1. AlCu (P4/mmm), -1% biaxial strain in the (110) plane: r²SCAN (remark: without LO-TO splitting) highest zone-center phonon 278 cm-1
2. WSSe, nanosheet: GGA-PBE lattice constant a 3.251 Å, mean distance to the nearest neighbour 2.465 Å, height between the outermost atoms 3.252 Å
3. SnSrF4 (P4/nmm, no. 129): rev-vdW-DF2 volume 15.9 Å³/atom
4. Ni2Cu3 (C2/m): MACE-MPA-0 (machine-learned potential) (remark: without LO-TO splitting) highest zone-center phonon 240 cm-1
5. calcite-type GaBO3 (R-3c): r²SCAN electron effective mass 0.56 m_e
6. Ti2ZrPb3O9 (Pmm2, no. 25), +2% equibiaxial strain in (001), other strain components zero: r²SCAN mean distance to the nearest neighbour 2.034 Å, shortest distance from O to its first shell of neighbours 1.750 Å, longest distance from O to its first shell of neighbours 2.166 Å
7. SnTiBa2O6 (Pmm2, no. 25): GW (G0W0 from PBE) calculated band gap 3.16 eV
8. CdCl2-type CoCl2 (R-3m), -2.25% biaxial strain in the (0001) plane: rev-vdW-DF2 lattice constant a 3.399 Å, lattice constant c 17.38 Å, density 3.719 g/cm³, mean distance to the nearest neighbour 2.397 Å, shortest distance from Cl to its first shell of neighbours 2.397 Å, longest distance from Cl to its first shell of neighbours 2.397 Å [observed: unstrained CoCl2 (R-3m): a = 3.55 Å, density 3.35 g/cm³ (298 K)]
9. Ni2CoRuSi8 (Cmmm, no. 65), P = 12 GPa: GFN1-xTB (tight binding) volume 13.7 Å³/atom
10. MoHfSe2Te2 (P2/m, no. 10): RPBE (remark: doubtful: it includes the strain energy of another functional's geometry) formation energy -0.52 eV/atom
11. MgSb2O6 (Cmmm, no. 65): MACE-MPA-0 (machine-learned potential) bulk modulus 148 GPa
12. Co15Y5C4 (P4/mmm, no. 123): GGA-PBE formation energy -0.12 eV/atom
13. PdFe (P4/mmm): GGA-PBEsol magnetic moment 1.47 μB/atom [observed: Fe0.5Pd0.5 (alloy, Fm-3m): saturation moment per atom 1.586 μB]
14. W2Mo2Se3STe4, sheet, +1.5% biaxial strain in its plane: r²SCAN electron effective mass 0.43 m_e
15. Cd4S2SeTe (Cm, no. 8), -2% (001) biaxial strain: PET-OMat-S (machine-learned potential) volume 28.9 Å³/atom
16. NbKO3 (Pm-3m, no. 221): GGA-PBE volume 13.0 Å³/atom [observed: NbKO3 (P4mm): volume 12.98 Å³/atom (diffraction)]
17. MnIrO4 (Cmmm, no. 65): RPBE (remark: not the ground state) volume 10.5 Å³/atom
18. SnTi2BaO6 (P4/mmm, no. 123), in the PbTi2SnO6 lattice: HSE calculated band gap 2.39 eV
19. SbMnSe3 (C2/m, no. 12): r²SCAN largest spin moment on one atom 3.275 μB
20. NiCl2, nanosheet: PW91+U largest spin moment on one atom 1.716 μB
21. HgCdSTe (P4/mmm, no. 123), P = 3 GPa: SevenNet-0 (machine-learned potential) volume 24.5 Å³/atom
22. AuTlAsCl (P3m1), at 2 GPa: LDA (remark: doubtful) mean Fermi velocity 3.193 10⁵ m/s
23. AuGaS2 (R-3m): GGA-PBEsol volume 19.8 Å³/atom
24. Ni2TeO6 (P42/mnm, no. 136): MACE-MPA-0 (machine-learned potential) volume 10.8 Å³/atom